## In4GaPSb4 (space group R3m)
PBEsol results
density of states within about 0.2 eV of the Fermi level: 0.044 states/eV per atom
shear modulus (Hill average): 23.00 GPa
Young's modulus (Hill average): 59.38 GPa
elastic constant C11: 80.75 GPa
elastic constant C12: 31.81 GPa
elastic constant C13: 27.61 GPa

## γ-SrRh2As2
PBEsol results
density of states within about 0.2 eV of the Fermi level: 0.630 states/eV per atom
Drude plasma energy (mean over directions): 4.152 eV
Drude plasma energy (in the basal plane): 4.029 eV
Drude plasma energy (along c): 4.386 eV
resistivity times mean free path, ρλ (mean over directions): 14.93 10⁻¹⁶ Ω m²
resistivity times mean free path, ρλ (in the basal plane): 14.92 10⁻¹⁶ Ω m²

## YNiO3 (space group R-3c), keeping the LaNiO3 lattice
MS1 results
density of states within about 0.2 eV of the Fermi level: 0.119 states/eV per atom
spin polarisation near the Fermi level: 100 %
largest spin moment on one atom: 1.039 μB
expt.: unstrained YNiO3 (monoclinic distorted perovskite, insulating state, P21/c): ordered moment 0.7 μB (powder, for Ni)

## NbAg4 (space group I4/m), -2% equibiaxial strain in (001)
WC results
density of states within about 0.2 eV of the Fermi level: 0.883 states/eV per atom

## HfMo3C2N2 (space group P-3m1)
optB88-vdW results
density of states within about 0.2 eV of the Fermi level: 0.252 states/eV per atom

## ZrCu2Ga (space group P4/mmm)
HSE06 results
density of states within about 0.2 eV of the Fermi level: 0.652 states/eV per atom
mean Fermi velocity: 4.442 10⁵ m/s

## ordered Ti0.5Zr0.5GeSi (space group F222)
PBEsol results
density of states within about 0.2 eV of the Fermi level: 0.358 states/eV per atom
shear modulus (Hill average): 100.4 GPa
Young's modulus (Hill average): 241.1 GPa
Drude plasma energy (mean over directions): 5.120 eV
resistivity times mean free path, ρλ (mean over directions): 13.15 10⁻¹⁶ Ω m²
Poisson's ratio (Hill average): 0.201

## ZnAg3 (space group Pmmm), keeping the MgAg3 lattice
HISS results
density of states within about 0.2 eV of the Fermi level: 0.243 states/eV per atom
mean Fermi velocity: 12.83 10⁵ m/s

## PbP (space group P-3m1)
rev-vdW-DF2 results
density of states within about 0.2 eV of the Fermi level: 0.572 states/eV per atom
mean Fermi velocity: 7.266 10⁵ m/s

## ZrWB4 (space group Immm)
HSE06 results
density of states within about 0.2 eV of the Fermi level: 0.214 states/eV per atom

## Sr2Zn4AlInSi2 (space group C2)
r²SCAN+SOC results
density of states within about 0.2 eV of the Fermi level: 0.211 states/eV per atom

## TaRu3 (space group Pm-3m)
TM results
density of states within about 0.2 eV of the Fermi level: 1.106 states/eV per atom
mean Fermi velocity: 4.838 10⁵ m/s